Computed values

rock-salt SnSe [Fm-3m] / LDA / v_L (polycrystal) 4.090 km/s / transverse elastic wave velocity in the polycrystal 2.261 km/s / Debye temperature from elastic constants 254.5 K [experiment: SnSe (Pnma): longitudinal speed of sound 2730 m/s, or 2.73 km/s (ultrasonic pulse echo), transverse speed of sound 1250 m/s, or 1.25 km/s (ultrasonic pulse echo), Debye temperature 189 K (polycrystal, calorimetric, T^3 term of the low-temperature heat capacity)]
orthorhombic Y4SbS3 [Cmmm] / LDA / electronic density of states near the Fermi level (within about 0.2 eV) 0.371 states/eV per atom
Nb2BSb [P63/mmc], on the lattice of Nb2BAs / HISS / calculated band gap 0.00 eV
Ru3As10P2 [P-1] / PBEsol / G_H 78.29 GPa / modulus of elasticity (Hill average) 194.7 GPa / highest Γ-point phonon frequency of the simulation cell 388.0 cm^-1 / mixing enthalpy with respect to P-1 RuP4 and P-1 RuAs4 23.15 meV per atom / ν (Hill average) 0.244 / v_L (polycrystal) 5.830 km/s
Rb4HCl2Br [P2/m], -1% uniaxial strain along [100] / PET-OMAD-S (machine-learned potential) / mean atomic volume 34.8 A^3/atom
Al4P3As [R3m], at 4 GPa / r2SCAN / lowest ω_opt(Γ) (< 0 if imaginary) 72.01 cm^-1 / average lattice thermal conductivity at room temperature 58.98 W/m-K / phonon thermal conductivity perpendicular to the c-axis at room temperature 69.92 W/m-K / average lattice thermal conductivity of the isotopically pure crystal at room temperature 58.98 W/m-K
monoclinic GaAlS2Se [Cm], +2.4% uniaxial strain along [010] / HSE06 / calculated minimum vertical band gap 3.066 eV
orthorhombic Mn2CoSn3 [Cmmm] / SevenNet-0 (machine-learned potential) / lowest ω_opt(Γ) (< 0 if imaginary) 50.22 cm^-1